At the SevenNet-0 (machine-learned potential) level, Au3POSe3 (Cm) shows a volume per atom of 26.0 Å³/atom.
At the r²SCAN+rVV10 level, Ni3AgSn3 (Cm, monoclinic) shows a volume per atom of 16.9 Å³/atom.
At the DFT-PBEsol level, Si24H56BiI9N4 (P-1, triclinic) (remark: doubtful) shows a volume per atom of 18.7 Å³/atom.
At the DFT-PBEsol level, MgSnZnSe3 (P3m1, trigonal) shows a volume per atom of 21.7 Å³/atom.
According to PET-OMat-S (machine-learned potential), Co4Rh (I4/m, tetragonal) (at 4 GPa) has a volume per atom of 10.9 Å³/atom.
According to DFT-r2SCAN, Hf3ScGe4Sb4 (Pmm2) has a volume per atom of 20.8 Å³/atom.
According to DFT-HSE06, NaLiZnTe2 (P3m1, trigonal) (biaxial ε∥ = -1.5%, (0001) plane) has a volume per atom of 25.9 Å³/atom.
According to MACE-MPA-0 (machine-learned potential), MgMnIrPt (F-43m, cubic) (remark: not the ground state) has a volume per atom of 14.8 Å³/atom.
According to DFT-PBEsol, Si2Ge3 (R3m, rhombohedral) (at 3 GPa) has a volume per atom of 20.8 Å³/atom.
At the DFT-PBEsol level, CdRhCl6 (R-3) shows a volume per atom of 21.7 Å³/atom.
At the HSE12s level, Sc4PtCo2Ga (R-3m, rhombohedral) (remark: doubtful) shows a volume per atom of 17.8 Å³/atom.
At the DFT-r2SCAN level, Ba2AgAl (R3m, rhombohedral) shows a volume per atom of 43.3 Å³/atom.
At the DFT-r2SCAN level, Ni5GeSi (P4/mmm) (+1% biaxial strain in the (110) plane) shows a volume per atom of 11.6 Å³/atom.
At the HSE12s level, LiVPtZn (F-43m) shows a volume per atom of 13.3 Å³/atom.
According to DFT-HSE06, TaW5Re (Fmm2, orthorhombic) has a volume per atom of 15.9 Å³/atom.
Experimentally, unstrained AgIn2 (I4/mcm) has a volume of 22.17 Å³/atom (diffraction). According to DFT-r2SCAN, phi-AgIn2 (I4/mcm) (+1% uniaxial strain along [110]) has a volume per atom of 22.5 Å³/atom.
According to DFT-HSE06, Gd3Cd7 (Cmmm, orthorhombic) has a volume per atom of 24.4 Å³/atom.
At the MS1 level, Sc3TlO (Pm-3m, cubic) shows a volume per atom of 17.8 Å³/atom.
At the revPBE0 level, InSbSe2 (R-3m, rhombohedral) shows a volume per atom of 27.9 Å³/atom.
At the DFT-PBEsol level, Cr3Fe (P6_3/mmc, hexagonal) shows a volume per atom of 11.0 Å³/atom.
At the r²SCAN+D3(BJ)-ATM level, Sc3Ru2Ga (P4/mmm, tetragonal) (biaxial ε∥ = -1%, (001) plane) shows a volume per atom of 16.8 Å³/atom.
At the MACE-MPA-0 (machine-learned potential) level, In4Ga2AlAs7 (C2, monoclinic) (biaxial ε∥ = -1.6%, (001) plane) shows a volume per atom of 26.6 Å³/atom.
At the DFT-r2SCAN level, CaCuO2 (Cmmm, orthorhombic) (+1% uniaxial deformation along [001]) shows a volume per atom of 11.8 Å³/atom.
At the DFT-r2SCAN level, Nb5Mo (P4/mmm, tetragonal) shows a volume per atom of 17.5 Å³/atom.
At the PET-OMat-S (machine-learned potential) level, Sc4TeSe5 (C2) (+1.2% uniaxial strain along [100]) shows a volume per atom of 25.7 Å³/atom.
At the PET-OMat-S (machine-learned potential) level, SnSi2 (Pmna, orthorhombic) (+3% uniaxial deformation along [010]) shows a volume per atom of 24.4 Å³/atom.
At the DFT-HSE06 level, NaGaCr2O8 (C2/m, monoclinic) (biaxial ε∥ = +2.4%, (100) plane) shows a volume per atom of 14.0 Å³/atom.
According to DFT-PBEsol, SnSb3 (R-3m) has a volume per atom of 28.8 Å³/atom.
According to PET-OMat-S (machine-learned potential), Ba3SrIr2O9 (P-3m1) has a volume per atom of 16.3 Å³/atom.
At the DFT-r2SCAN level, Ta2MnFeIr2Al2 (P-4m2, tetragonal) shows a volume per atom of 14.1 Å³/atom.
According to PET-MAD-S 1.6 (machine-learned potential), Ti5Co6Ni (Immm, orthorhombic) (at 3 GPa) has a volume per atom of 12.1 Å³/atom.
At the DFT-r2SCAN level, Cs4Sr2Cl4IBr3 (Amm2, orthorhombic) shows a volume per atom of 42.4 Å³/atom.